DFT results

Q: What does TPSS give for monoclinic InTeBr (C2/m)?
A: The computed direct gap E_g,dir is 1.307 eV.

Q: What does HSE06 give for cubic RaCaScNbO₆ (F4̄3m)?
A: The computed direct gap E_g,dir is 4.327 eV.

Task: estimate the HSE06 result for Pb3Ti2O5F4 (I4/mmm).
Answer: computed direct gap E_g,dir 3.348 eV

Q: What does HSE06 give for wurtzite-kesterite copper zinc silicon sulfide (-4.5% biaxial (001) strain at constant perpendicular cell length)?
A: The computed direct gap E_g,dir is 3.252 eV, the E_strain is 50.29 meV atom⁻¹ and the average in-plane normal stress (+ tensile, − compressive) is -10.68 GPa.
In the lab, unstrained Cu2ZnSiS4 (wurtz-stannite, Pmn21) shows a smallest direct gap of 3.32 eV (300 K).

Q: What does TM give for monoclinic InGa₃Al₄As₈ (C2) (pressurized to 3 GPa)?
A: The computed direct gap E_g,dir is 1.141 eV.

Task: estimate the sX-LDA result for triclinic Na₄Al₄As₃P (P1) (using the Na₄In₄As₃P cell parameters).
Answer: computed direct gap E_g,dir 0.846 eV

Q: What does r2SCAN+rVV10 give for orthorhombic C₆H₂Br₂N₂O (P2₁2₁2₁) (pressurized to 1 GPa)?
A: The computed direct gap E_g,dir is 2.167 eV.

Q: What does M06-2X give for monoclinic Na₅AgAs₂S₈ (Pm) (+1.5% strain applied along the [010] axis)?
A: The computed direct gap E_g,dir is 5.289 eV.

Task: estimate the vdW-DF3-opt2 result for tetragonal Na₂AgPS₄ (I4̄).
Answer: computed direct gap E_g,dir 1.898 eV

Task: estimate the evGW@r2SCAN result for monoclinic Y₂SSe₂ (C2/m).
Answer: computed direct gap E_g,dir 3.472 eV

Task: estimate the B1WC result for orthorhombic BaSi2 (Pnma) (+0.75% biaxial strain in the (010) plane).
Answer: computed direct gap E_g,dir 1.682 eV
When BaSi2 (Pnma) is measured, the smallest direct gap is 1.39 eV (film, 500 nm, 295 K, direct absorption edge from photocurrent spectrum).

Q: What does PBEsol give for calcite-type iron borate (+2% strain along the [0001] axis, no transverse cell relaxation)?
A: The computed direct gap E_g,dir is 0.635 eV.

Task: estimate the HSE06 result for rhombohedral TlBiCl₆ (R3̄m).
Answer: computed direct gap E_g,dir 1.925 eV

Q: What does r2SCANh give for rhombohedral C₆F₁₅P (R3̄)?
A: The computed direct gap E_g,dir is 6.155 eV.

Q: What does evGW@r2SCAN give for orthorhombic C₄H₁₁NO₂Se (Pmn2₁) (using the C₄H₁₁NO₂S cell parameters)?
A: The computed direct gap E_g,dir is 8.012 eV.

Task: estimate the PBEsol result for tetragonal Mg₂CuGaSe₄ (I4̄) (pressurized to 6 GPa).
Answer: computed direct gap E_g,dir 1.345 eV